AlF3 (space group Cmcm) / HSE06 / calculated band gap 10.26 eV [experiment: AlF3 (R-3c): band gap = 11.0 eV (approximate value)]
YScO2(O2) (space group Cm) / HSE06 / a-axis lattice thermal conductivity at 300 K (BTE, HSE06) 12.76 W/(m K) / bb component of the lattice thermal conductivity tensor at 300 K (BTE with HSE06 force constants) 11.47 W/(m K) / HSE06 κph(300 K) along the crystallographic c axis from the Peierls–Boltzmann equation 10.26 W/(m K) / phonon mean free path at which the normalized cumulative κL reaches 0.5 (BTE with HSE06, T = 300 K) 33.0 nm / direction-averaged LTC in the isotopically pure limit at 300 K (phonon BTE at the HSE06 level) 11.48 W/(m K) / Γ_4ph/Γ_total of heat-carrying modes (300 K, BTE, HSE06) 3.8 %
BaNdGaO4 (space group I4mm), (112) surface / r²SCAN / E_surf 1.14 J m⁻²
AgCu2NbSe4 (space group P-42m) / r2SCAN+rVV10 / cell volume per atom 24.1 Å3/atom
La2ZrO5 (space group Pnma) / r²SCAN / high-frequency dielectric constant ε∞ (r2SCAN) 4.97
Mg3Bi2O (space group Cmcm) / r2SCAN+rVV10 / cell volume per atom 21.5 Å3/atom
Hf3TiN4 (space group R-3m) / the Boltzmann equation for a metal (r2SCAN, scaled by Ziman's formula, with PBEsol's spin-orbit correction) / electrical resistivity due to phonon scattering at 77 K in the Ziman approximation, using r2SCAN with any correction for spin-orbit interaction 2.97 μΩ·cm
Ni2HfSb (space group P63/mmc), (10-11) surface, no spin / r²SCAN / work function φ 4.04 eV
wurtzite-stannite Cu2CdGeS4 (space group Pmn21) / DD-RSH-CAM with spin-orbit coupling / calculated band gap 2.25 eV [experiment: band gap = 2.05 eV (orthorhombic wurtzite-like, quoted from earlier experiment)]
Y4BS3 (space group Cmmm) / r²SCAN / calculated density 4.58 g/cc / E_hull (compound itself excluded from the hull) 9 meV/atom / E_coh per atom 5.82 eV per atom / DOS at EF 0.25 per eV per atom
Ba2VN3 (space group Cmce) / Boltzmann equation in r2SCAN / off-diagonal share of the lattice thermal conductivity at 300 K from r2SCAN Boltzmann transport 13.49 % / ratio of maximum to minimum directional lattice thermal conductivity at 300 K from the Boltzmann transport equation with the r2SCAN functional 2.12 / lattice contribution to the thermal conductivity along the least conducting axis at 300 K, calculated by solving the BTE with the r²SCAN functional 1.39 W/(m K) / r2SCAN BTE mode-averaged phonon linewidth normalized by frequency at 300 K 2.98 % / Tr(κL)/3 (r2SCAN, T = 300 K) 2.05 W/(m K)
Nd2MgNiO6 (space group P2_1/c), temperature: 300 / Boltzmann equation in the hybrid HSE06 / HSE06 lattice thermal conductivity κ_lat at 300 K, averaged over x, y and z 5.52 W/(m K) / smallest eigenvalue of κ_lat (HSE06, phonon BTE, T = 300 K) 5.10 W/(m K) / ratio of largest to smallest principal lattice thermal conductivity at 300 K from the phonon Boltzmann equation at the HSE06 level 1.20 / mean fractional phonon linewidth ⟨Γ/ω⟩ at T = 300 K from HSE06 2.2 % / κC/(κP + κC) at 300 K (phonon BTE, HSE06) 7.37 %
ordered In0.5Al0.5N (space group P3m1) / r²SCAN / shear modulus 81 GPa / modulus of elasticity 210 GPa
(001) KHf3Te6 surface (space group C2/m) / r²SCAN / E_surf 0.15 J m⁻²
ordered Ga0.5Al0.5Sb (space group P-4m2) / HSE06 / calculated direct gap Eg^dir 1.26 eV
CaNb2O6 (space group Cmcm) / HSE06 / calculated band gap 3.27 eV
Ni12Pt3Al (space group P4/mmm) / r²SCAN / maximum local moment m_max 0.92 μ_B / net magnetization 0.57 T / magnitude of the spin polarisation P at the Fermi energy 68 % / energy gain of the FM state over the most stable alternative spin configuration 7 meV per magnetic atom
BaCaTi2O6 (space group Amm2) / r²SCAN / ΔEf -3.40 eV per atom
Ho2SeS2 (space group Fddd), temperature: 300 / HSE06 / lattice contribution to the thermal conductivity at 300 K, maximum over all directions (Boltzmann transport, HSE06) 3.24 W/(m K) / direction-averaged LTC in the isotopically pure limit at 300 K (phonon BTE at the HSE06 level) 3.08 W/(m K) / Γ_4ph/Γ_total of heat-carrying modes (300 K, BTE, HSE06) 4.3 % / phonon mean free path at which the normalized cumulative κL reaches 0.5 (BTE with HSE06, T = 300 K) 58.8 nm / a-axis lattice thermal conductivity at 300 K (BTE, HSE06) 3.02 W/(m K) / bb component of the lattice thermal conductivity tensor at 300 K (BTE with HSE06 force constants) 3.24 W/(m K)
L12 FePt3 (space group Pm-3m) / r²SCAN / ΔEf -0.30 eV per atom [experiment: formation enthalpy = -82.78 kJ/mol (high-temperature direct synthesis calorimetry)]
MgTeO4 (space group Pbcn), temperature: 300 / HSE06 / HSE06 κph(300 K) along the crystallographic c axis from the Peierls–Boltzmann equation 9.09 W/(m K)
Ba2V2O7 (space group P-1) / r2SCAN with the gap of HSE06, with independent particles / Im(ñ) of the film at 193 nm 0.79 / refractive index n of the film at 193 nm 2.15
La2In3Sn3 (space group P4mm) / r²SCAN / ΔEf -0.60 eV per atom
Ti6Al2C (space group P-3m1) / r²SCAN / ΔEf -0.47 eV per atom
InAsSe (space group Pm) / r2SCAN+rVV10 / calculated band gap 1.06 eV
AgAlO2 (space group P63/mmc) / HSE06 / calculated direct gap Eg^dir 4.09 eV
Ba2ErV3O11 (space group P2_1/c) / r2SCAN+U / cell volume per atom 15.0 Å3/atom
CaIr2P2 (space group P3_221), temperature: 600, carriers: electrons, doping: 19 / phonons at Γ and the response to a field (r2SCAN+rVV10) / AMSET input static dielectric constant ε0 43.9 / ħω_po 28 meV
(103) Hf3CN2 surface (space group Immm) / r²SCAN / work function φ 2.39 eV
AuAlSiO4 (space group R3c) / r2SCAN, of the electrons alone, at long wavelengths / Δn 0.078 / optical index n 1.591
HfZr2C2 (space group C2/m) / r2SCAN, quasi-harmonic to first order / mean linear thermal expansion coefficient at 300 K from r2SCAN 5.2 10⁻⁶/K / r2SCAN average linear TEC in the range 300–1000 K 6.13 10⁻⁶/K / thermodynamic Gruneisen parameter γth at T = 300 K from the r2SCAN meta-GGA 1.20 / (∂P/∂T)_V at 300 K (r2SCAN) 2.59 MPa/K
spinel ZnGa2O4 / the Bethe-Salpeter equation (on r2SCAN's bands) / S1 exciton binding energy (BSE) 0.240 eV / singlet–triplet exchange splitting of the lowest exciton 19.2 meV / lowest bright exciton oscillator strength for optimally polarised light 1.6 per nm³ / total oscillator strength f_tot of the first bright exciton 1.57 per nm³ / energy difference ΔE between the first non-dark singlet state and the lowest singlet state 0.000 meV / splitting between the lowest singlet and the lowest bright exciton 0.000 meV